{"formula": "chromium vanadium oxide CrVO4", "sg": "P4_3, no. 78", "measured": "CrVO4 (Cmcm): volume = 11.38 Å³/atom (diffraction)", "xc": "r²SCAN+U", "cell volume per atom [Å³/atom]": 10.0}